DFT results

Formula & Space group & Case & experiment & Functional & Remark & Result \\
\hline
LaIrPt intermetallic & Imma & - & - & PBEsol & - & average DOS within approximately ±0.2 eV of the Fermi level 0.660 states/eV per atom \\
ordered Hf$_{0.5}$Zr$_{0.5}$S$_2$ & C2/m & -4.5% uniaxial strain along [010], other dimensions held & - & HSE06+D3(BJ) & - & theoretical direct band gap 1.309 eV \\
WRuAl$_2$ intermetallic & Ama2 & - & - & SevenNet-l3i5 (machine-learned potential) & doubtful: it relaxed to a cell whose proportions differ from the given one's by over 8% & incompressibility 171 GPa \\
Zr2Rh3Si & R-3m & - & - & PBEsol+DMFT & - & largest local d moment surviving at long times in the paramagnet 0.031 Bohr magnetons; largest instantaneous d-electron local moment 1.222 Bohr magnetons; m*/m$_{band}$ 1.036 \\
Rh$_3$Pd$_3$Zn$_3$InGa$_2$ & Cmm2 & - & - & LDA & - & average DOS within approximately ±0.4 eV of the Fermi level 0.359 states/eV per atom \\
MnIrCoGe (manganese iridium cobalt germanide) & F$\bar{4}$3m & at 12 GPa & - & LAK & - & total magnetic moment per atom 1.26 μB/atom \\
ordered ZnSe$_{0.2}$Te$_{0.8}$ & R$\bar{3}$m & - & - & SevenNet-0 (machine-learned potential) & - & average volume per atom 23.0 A^3/atom \\
MgZnPb$_2$As$_4$ (magnesium zinc lead arsenide) & I$\bar{4}$ & - & - & HISS & - & theoretical direct band gap 0.291 eV \\
SnGeBi$_2$Te$_5$ & R3m & +2.4% uniaxial strain along [1-100], other dimensions held & - & r2SCAN+rVV10 & without LO-TO splitting & highest optical phonon frequency at Γ 170 1/cm \\
SnPbSi$_2$O$_8$ & P2/m & - & - & PBEsol & - & speed of sound (shear waves, polycrystal) 3.929 km/s; Debye temperature from elastic constants 599.2 K \\
LaRhP (lanthanum rhodium phosphide) & P6$_3$/mmc & - & - & SCAN & - & E$_f$ -1.38 eV/atom \\
MoNi intermetallic & P4/nmm & - & - & EAM (force field) & doubtful: it relaxed to a cell whose proportions differ from the given one's by over 8% & elastic constant C$_{44}$ 93.42 GPa; isotropic Poisson ratio (VRH) 0.286; longitudinal sound speed in the polycrystalline material 5.272 km/s; speed of sound (shear waves, polycrystal) 2.884 km/s; Debye temperature from elastic constants 399.0 K \\
NiZrF6 & R-3 & - & - & HSE06 & - & largest single-site spin moment (m$_{max}$) 1.814 Bohr magnetons \\
Zn4S2SeTe & I-42m & - & - & PBEsol & without LO-TO splitting & highest optical phonon frequency at Γ 294 1/cm \\
Fe$_3$Zn intermetallic & P$\bar{6}$m2 & - & - & PBEsol & - & Debye temperature from elastic constants 590.2 K \\
LiTl$_2$AlF$_6$ (lithium thallium aluminum fluoride) & Fm$\bar{3}$m & - & - & HSE06 & without LO-TO splitting & highest optical phonon frequency at Γ 524 1/cm \\
CdHg$_2$ZnTe$_4$ (cadmium mercury zinc telluride) & P$\bar{4}$m2 & +2% biaxial strain in the (110) plane, other dimensions held & - & evGW0@r2SCAN & - & theoretical direct band gap 0.554 eV \\
ordered Ba$_{0.8}$Ca$_{0.2}$Te & I4/mmm & +0.8% biaxial strain in the (110) plane & - & PBE0 & - & theoretical direct band gap 2.951 eV; E$_{strained}$ − E$_{unstrained}$ 1.303 meV per atom; average in-plane normal stress (+ tensile, − compressive) 0.613 GPa \\
ordered Zr$_2$In$_{0.5}$Ga$_{0.5}$ & C2/m & - & - & LDA & - & average DOS within approximately ±0.2 eV of the Fermi level 0.787 states/eV per atom \\
Hg$_4$S$_2$SeTe & I$\bar{4}$2m & - & - & MACE-MPA-0 (machine-learned potential) & without LO-TO splitting & highest optical phonon frequency at Γ 220 1/cm \\
LaNi$_5$Al$_2$ intermetallic & I4/mmm & - & - & optB88-vdW & doubtful: it includes the strain energy of another functional's geometry & E$_f$ -0.40 eV/atom \\
ordered Si$_{0.5}$Sn$_{0.5}$ & P$\bar{6}$m2 & - & - & SCAN0 & doubtful: the cell may not be fully relaxed & theoretical direct band gap 1.478 eV \\
ordered Rb$_{0.5}$Li$_{0.5}$Br & Immm & -0.75% uniaxial strain along [100] & - & HSE06 & - & theoretical direct band gap 5.456 eV \\
wurtzite GaN & P63mc & +2.4% uniaxial strain along [1-100] & unstrained GaN (P63mc): volume 11.52 Å³/atom (diffraction) & PET-MAD-S 1.6 (machine-learned potential) & - & average volume per atom 11.5 A^3/atom \\